* PbCd4Se5 in C2/m: SevenNet-l3i5 (machine-learned potential) V/N 24.9 A^3/atom
* anti-CdI2-type ditungsten carbide, +1.6% (0001) biaxial strain: optB88-vdW V/N 12.9 A^3/atom
* La2VMoN4 in P-6m2, +2% (0001) biaxial strain: PET-MAD-S 1.6 (machine-learned potential) V/N 12.8 A^3/atom
* L12 Pt3Sn: GGA-PBEsol V/N 16.2 A^3/atom [experiment: volume = 16.00 Å³/atom (diffraction)]